DFT results

Task: estimate the DFT (PBEsol) result for monoclinic LaNbO₄ ((010) plane strained biaxially by +0.5%).
Answer: length of lattice vector a 7.284 Å, unit cell dimension b 11.38 Å, unit-cell edge length c 5.184 Å, density ρ 5.989 g cm⁻³, average nearest-neighbor distance ⟨dNN⟩ 1.977 Å and d_min(Nb–first shell) 1.856 Å
In experiments on LaNbO4 (C2/c), a = 7.358, b = 11.538, c = 5.213 Å (single crystal, single-crystal X-ray diffraction, on the paper's own axes). In experiments on unstrained LaNbO4 (monoclinic, C2/c), the density is 5.906 g/cm³ (powder, X-ray density, XRD unit cell).

Q: What does DFT-LDA give for CdHg3STe3 [Pmm2] (+2.25% uniaxial strain along [100])?
A: The lowest zone-center optical phonon frequency (negative if imaginary) is 19.69 cm⁻¹.

Q: What does PET-OMat-S (machine-learned potential) give for W₃Mo₅N₈ [P3m1, #156]?
A: The C44 is 211.9 GPa, the Poisson's ratio (Voigt–Reuss–Hill average) is 0.260, the vL (polycrystal) is 7.386 km s⁻¹, the shear sound speed (polycrystalline) is 4.208 km s⁻¹ and the elastic Debye temperature θD is 642.6 K.

Q: What does TPSS give for Y₃Sc₄N₇ [R3̄m, #166] (R3̄m configuration, 29% heteroatomic pairs) (remark: doubtful: it includes the strain energy of another functional's geometry)?
A: The total energy with respect to the R3m-ordered phase is -0.143 meV atom⁻¹.

Q: What does HSE06 hybrid DFT give for SiGe [P3m1, #156]?
A: The calculated band gap is 0.83 eV.
In experiments on Si0.5Ge0.5 (alloy, amorphous), the optical gap is 1.43 eV (film, hydrogenated a-Si,Ge:H, about 50 at.% Ge, magnetron sputtered, Tauc plot).

Q: What does GFN1-xTB (tight binding) give for CuPt-ordered InGaP₂ [R3m, #160] ((0001) plane strained biaxially by -1%)?
A: The strain energy per atom is 2.049 meV atom⁻¹ and the average in-plane stress (tensile positive) is -1.396 GPa.

Task: estimate the DFT (PBEsol) result for Cs₂CuNbSe₄ [Fddd, #70] (+4.5% [001] uniaxial strain).
Answer: volume per atom 33.4 Å³/atom
As measured, unstrained Cs2CuNbSe4 (Fddd) has a volume of 33.39 Å³/atom (293 K, diffraction).

Task: estimate the GFN1-xTB (tight binding) result for InBi3Te3 [R3m] (remark: without LO-TO splitting).
Answer: maximum zone-center phonon frequency (no LO-TO splitting) 162 cm⁻¹

Q: What does PET-OMAD-S (machine-learned potential) give for Al3PAs2 [P3m1] (on the lattice of Ga3PAs2)?
A: The C44 is 32.33 GPa, the Poisson's ratio (Voigt–Reuss–Hill average) is 0.290, the vL (polycrystal) is 6.153 km s⁻¹, the shear sound speed (polycrystalline) is 3.349 km s⁻¹ and the elastic Debye temperature θD is 398.1 K.

Task: estimate the CHGNet 0.3.0 (machine-learned potential) result for K₄ZrCO₆ [Imm2, #44].
Answer: volume per atom 18.6 Å³/atom

Task: estimate the SCAN result for Mo₆Cu₇ [R3̄m, #166].
Answer: near-Fermi-level density of states (DOS, window half-width ≈ 0.4 eV) 0.747 states/eV per atom

Q: What does DFT (PBEsol) give for HfZrGe₂O₈ [I4̄, #82] (remark: doubtful: it includes the strain energy of another functional's geometry)?
A: The heat of formation is -2.65 eV per atom.